compound  symmetry  measured  functional  remark  result
TiVSiC  P-3m1, no. 164  -  r2SCAN meta-GGA  -  total solar absorptance of a smooth, flat surface 46 %; Q_LSP (−ε′/ε″) at 633 nm 0.00; reflectivity R(λ = 633 nm) 50 %; visible light transmittance of a film 10 nm thick 27 %; 633 nm reflectivity contrast between light polarizations 7 points
ScAlCO  P63mc, no. 186  -  PBE0  -  total magnetic moment per atom 0.00 μB/atom
KNa5H4F2  C2/m, no. 12  -  r²SCAN+rVV10  -  total magnetic moment per atom 0.00 μB/atom
AcRu2In2B  P3, no. 143  -  r2SCAN meta-GGA  -  ΔEf -0.23 eV/atom
LaNiAl4  Cmcm  -  r2SCAN meta-GGA  -  ΔEf -0.55 eV/atom
BaAlI7  P-421m  -  r²SCAN+rVV10  -  ΔEf -0.98 eV/atom
Na7Lu3Ti2O12  P2, no. 3  -  HSE06 hybrid DFT  -  decomposition energy (negative if stable) 30 meV atom⁻¹
HgGeTe5  I-4, no. 82  -  r²SCAN, of the electrons alone, at long wavelengths  -  birefringence magnitude 0.626; index of refraction 4.100
K2ZrWO6  Fm-3m  -  r2SCAN meta-GGA  without LO-TO splitting  highest Γ-point phonon frequency 912 cm-1
cubic perovskite CsCaF3  -  -  r2SCAN meta-GGA  -  theoretical density 4.15 g/cm^3; decomposition energy (negative if stable) -11 meV atom⁻¹; energy of cohesion 4.82 eV/atom
beta-V2O5  P21/m  V2O5 (Pmmn): volume = 12.91 Å³/atom (diffraction)  r²SCAN+rVV10  -  volume 11.1 Å^3/atom
LiSbF6  R-3, no. 148  -  r2SCAN meta-GGA  without LO-TO splitting  highest Γ-point phonon frequency 643 cm-1
ZnTiN2  I-42d  -  HSE06 hybrid DFT  -  calculated minimum direct band gap 3.70 eV
BaTi2SnO6  R3m, no. 160  -  r²SCAN+rVV10  -  CBM effective mass 2.23 m₀
GaAlSe2  R3m, no. 160  -  r²SCAN+rVV10  -  calculated Kane energy EP of the lowest direct interband transition 2.69 eV
Na5Li3Nb8O24  R-3, no. 148  -  r2SCAN meta-GGA  -  theoretical density 4.30 g/cm^3; decomposition energy (negative if stable) 16 meV atom⁻¹; energy of cohesion 5.99 eV/atom
GeCl3  R-3, no. 148  -  r²SCAN+D4  -  theoretical density 2.44 g/cm^3
Zr4P3Te2  R3m, no. 160  -  r²SCAN+rVV10  -  largest plasma energy ħω_p along any direction 3.36 eV; plasma frequency anisotropy (ωp,max − ωp,min) 1.87 eV
NiSi3P4  I-42m, no. 121  -  r2SCAN meta-GGA  -  direction-averaged phonon thermal conductivity of the isotopically pure crystal at 300 K from the Boltzmann transport equation with r2SCAN 48.23 W m⁻¹ K⁻¹; four-phonon contribution to the total scattering rate of heat-carrying phonons at 300 K (BTE, r2SCAN) 5 %
BaNiSi  Pnma  -  r²SCAN+rVV10  -  energy width of the hyperbolic regime 0.00 eV; metric chroma (C*) 7; CIE 1976 lightness (L*) 72; redness (a*) -1; CIE 1976 colour parameter b* 7; smallest principal plasma frequency ħω_p 1.41 eV
K2Be2TeS4  Cmcm, no. 63  -  r²SCAN+rVV10  -  total magnetic moment per atom 0.00 μB/atom
PdIBr  Pmn21, no. 31  -  HSE06+D3  -  volume 29.6 Å^3/atom
LiMgGa  P-3m1, no. 164  -  r2SCAN meta-GGA  -  theoretical density 3.15 g/cm^3; decomposition energy (negative if stable) 143 meV atom⁻¹; energy of cohesion 2.17 eV/atom; DOS at the Fermi level 0.25 per eV per atom
Zr2Sn  P63/mmc  -  r2SCAN meta-GGA  -  decomposition energy (negative if stable) 30 meV atom⁻¹; DOS at the Fermi level 0.24 per eV per atom